Simulation summary

formula	space group	case	theory	remark	result	expt.
Sr₃In₂O₅Te	P4/mmm, No. 123	-	DFT-PBEsol	-	E_form -2.06 eV per atom	-
B2 TiRu	Pm-3m	+1.5% uniaxial strain along [111]	DFT-r2SCAN	-	unit cell dimension a 3.076 Å; theoretical density 8.503 g/cm3; ⟨d_NN⟩ 2.652 Å; minimum first-shell distance around Ru 2.652 Å; largest Ru–ligand distance in the first coordination shell 2.698 Å; average strain perpendicular to the loading direction -0.477 %	unstrained TiRu (B2, Pm-3m): a = 3.067 Å
ZrTi₇N₄	Amm2, No. 38	+2.4% strain applied along the [100] axis	GFN1-xTB (tight binding)	-	cell volume per atom 12.5 Å³/atom	-
WCu5	P-62m	-	PET-OMat-S (machine-learned potential)	without LO-TO splitting	highest phonon wavenumber at q = 0 (without LO–TO splitting) 229 cm-1	-
L10 PtFe	P4/mmm	-0.8% biaxial strain in the (001) plane	MEAM (force field)	not the ground state	cell volume per atom 13.3 Å³/atom	unstrained PtFe (P4/mmm): volume 13.70 Å³/atom (diffraction)
Fe3AlSiGe	P4/mmm	-	DFT-PBEsol	-	E_form -0.38 eV per atom	-
Mn2Fe3Co2Pt	C2/m	+3.6% uniaxial strain along [001]	PET-OMat-S (machine-learned potential)	-	elastic strain energy 5.015 meV/atom; uniaxial stress σ (positive in tension) 3.502 GPa	-
MoMnAs	P-43m, No. 215	-	SG4	-	cell volume per atom 15.1 Å³/atom	-
FeCoAl₂	P4/mmm, No. 123	-	DFT-PBEsol	-	theoretical density 6.165 g/cm3; ⟨d_NN⟩ 2.451 Å; unit cell dimension a 2.831 Å; c 5.670 Å; average distance from the Co site to its 14 nearest neighbors 2.618 Å	-
Hf2TaMn3	R-3m	-	DFT-PBEsol	-	density of states within about 0.2 eV of the Fermi energy 0.916 states/eV per atom; spin polarisation in the vicinity of the Fermi level 34.60 %; Hill-averaged shear modulus G_H 62.76 GPa; Young's modulus E in the Hill approximation 169.8 GPa; elastic modulus C11 268.7 GPa; elastic modulus C12 143.9 GPa	-
SnGeSe2	Imma	-	PET-OMAD-S (machine-learned potential)	-	energy relative to the R-3m ordering 11.53 meV/atom	-
Pt₃Ni₃Cd₂	Pmmm, No. 47	-	DFT-HSE06	-	cell volume per atom 15.1 Å³/atom	-
CrPt₁₂Zn₃	P4/mmm, No. 123	-	r²SCAN+rVV10	-	E_form -0.36 eV per atom	-
Ti₂RuC	P6₃/mmc, No. 194	-	RPA@r²SCAN	doubtful: it includes the strain energy of another functional's geometry	E_form -0.58 eV per atom	-
V₉MoW	Cm, No. 8	external pressure of 4.5 GPa	SG4	-	cell volume per atom 13.2 Å³/atom	-
WSSe	Pm, No. 6	-	rev-vdW-DF2	-	direction-averaged hole mass m_h (harmonic mean) 0.797 m₀	-
Fe3InSn2	P6/mmm	at 16 GPa	MACE-MPA-0 (machine-learned potential)	-	cell volume per atom 16.1 Å³/atom	-
C₁₀H₁₀Cl₂ZnN₆O₂	P-1, No. 2	fixed C₁₀H₁₀Cl₂HgN₆O₂ cell	DFT (LDA)	-	direction-averaged hole mass m_h (harmonic mean) 3.823 m₀	-
V2MoO8	Cmm2	+1% biaxial strain in the (010) plane	DFT-r2SCAN	-	largest V–ligand distance in the first coordination shell 1.989 Å; perpendicular strain ε_⊥ along the (010) normal -0.552 %	-
Mg₂AgAu₃Cu₁₀	Cm, No. 8	-	DFT-HSE06	doubtful: this method may have relaxed the cell to another structure than the given one	E_form -0.03 eV per atom	-
Hg₄BeSe₂Te₃	R3m, No. 160	-	MACE-MPA-0 (machine-learned potential)	-	lowest zone-center optical phonon frequency (negative if imaginary) 18.77 cm-1	-
Sn₂Ge₂SSe₃	I4/mmm, No. 139	external pressure of 4 GPa	DFT-r2SCAN	-	cell volume per atom 22.7 Å³/atom	-
Cu₂SrSe₂	P-3m1, No. 164	-	DFT-PBEsol	-	theoretical density 6.072 g/cm3; ⟨d_NN⟩ 2.584 Å; unit cell dimension a 4.116 Å; c 6.945 Å; average distance from the Cu site to its 4 nearest neighbors 2.474 Å	-
MgSn₃PbSe₅	Cm, No. 8	+1% strain applied along the [001] axis	DFT-HSE06	-	largest Mg–ligand distance in the first coordination shell 2.887 Å	-
Sn₂PtSe₆	P-3m1, No. 164	-	M06-2X	-	calculated smallest valence-to-conduction band gap at the same k-point 3.679 eV	-
BaCaPb	P4/nmm, No. 129	-	N12	-	Hill-averaged shear modulus G_H 12.84 GPa; Young's modulus E in the Hill approximation 32.45 GPa; elastic modulus C11 41.74 GPa; elastic modulus C12 10.44 GPa; elastic modulus C13 15.93 GPa; elastic modulus C33 38.11 GPa	-
SrZnSn2	Cmcm	on the lattice of SrAuSn2	AM05	-	density of states within about 0.2 eV of the Fermi energy 0.338 states/eV per atom	-
TiNiZn₅	P4/mmm, No. 123	(001)-plane biaxial strain: +2.4%	WC	-	density of states within about 0.2 eV of the Fermi energy 0.400 states/eV per atom	-
C₄F₆	R-3m, No. 166	(0001)-plane biaxial strain: +1%	TASK	-	calculated smallest valence-to-conduction band gap at the same k-point 7.209 eV	-
Ta2Si2CGe3	Cmm2	-	DFT-PBEsol	-	cell volume per atom 17.2 Å³/atom	-
Ag3Sn2Sb	P4/mmm	-	PET-OMat-S (machine-learned potential)	-	elastic modulus C44 4.61 GPa; polycrystalline Poisson's ratio ν (Hill average) 0.445; polycrystalline longitudinal elastic wave velocity v_l 2.855 km/s; polycrystalline shear wave velocity 0.902 km/s; Debye temperature from elastic wave velocities 108.2 K	-
Cs₃K₂AgSb₂	R-3m, No. 166	(10-10)-plane biaxial strain: -1.2%	DFT-HSE06	-	m_e* 0.19 m₀	-